[SCAN] K2Hg3Sn2S8 [Aea2, No. 41]: formation energy = -0.63 eV per atom
[r2SCAN0] K2S [Fm-3m], on the r2SCAN+rVV10 structure: calculated band gap = 4.22 eV
[revPBE+D3] half-Heusler titanium cobalt antimonide: bulk modulus = 162 GPa
[G0W0 and the Bethe-Salpeter equation, for the lowest exciton, which may be dark or indirect] YAG (YAG), on the r2SCAN structure: calculated optical gap = 6.63 eV [expt.: band gap 6.5 eV (garnet, 298 K)]
[PBE+D3] As2O5 (arsenic pentoxide) [P2_12_12_1, No. 19]: formation energy = -1.09 eV per atom [expt.: formation enthalpy -221.1 kcal/mol (298 K)]
[r2SCANh] monoclinic Li2ZrO3 [C2/c]: lattice constant a = 5.364 Å, lattice constant b = 9.010 Å, lattice constant c = 5.390 Å, cell angle β = 112.14 degrees [expt.: a = 5.427, b = 9.031, c = 5.423 Å (powder X-ray diffraction, on the paper's own axes)]
[DFT (r2SCAN)] Zr2Ga [I4/mcm, No. 140]: lattice constant a = 6.700 Å, lattice constant c = 5.441 Å [expt.: a = 6.712, c = 5.443 Å (CuAl2 type)]
[revTPSS] SrBi2Nb2O9 [Cmc21]: lattice constant a = 24.857 Å, lattice constant b = 5.579 Å, lattice constant c = 5.578 Å [expt.: a = 25, b = 5.506, c = 5.506 Å (diffraction, on the paper's own axes)]
[AM05] Bi2I4O13 [P2_12_12_1, No. 19]: volume = 16.0 Å³ per atom [expt.: volume 15.62 Å³/atom (163 K, diffraction)]
[r2SCAN+rVV10] CeB6 [Pm-3m]: cohesive energy = 6.60 eV per atom
[optB86b-vdW] FeAl2O4 (iron aluminate) [Fd-3m, No. 227]: spin moment of Fe = 3.14 μB
[r2SCANh] Be (beryllium) [P6_3/mmc, No. 194]: elastic constant C33 = 409 GPa, elastic constant C44 = 180 GPa, elastic constant C66 = 142 GPa [expt.: C33 336.4 GPa (hcp, single crystal), C44 162.5 GPa (single crystal, 298 K, adiabatic), C66 132.8 GPa (hexagonal, single crystal, 298 K)]
[B3LYP] sulvanite Cu3VS4 [P-43m] (remark: the highest of several): LO phonon at Γ = 458 cm⁻¹
[revPBE+D3] cubic perovskite KMnF3 [Pm-3m]: lattice constant a = 4.265 Å [expt.: a = 4.19 Å (perovskite, cubic or pseudocubic perovskite cell)]
[rev-vdW-DF2] B2 cesium chloride: TO phonon at Γ = 100 cm⁻¹ [expt.: zone-centre TO phonon 99 cm⁻¹ (infrared reflectivity oscillator fit)]
[DFT (PBE)] GaV4S8 [F-43m]: elastic constant C33 = 124 GPa, elastic constant C44 = 52.4 GPa, elastic constant C66 = 52.4 GPa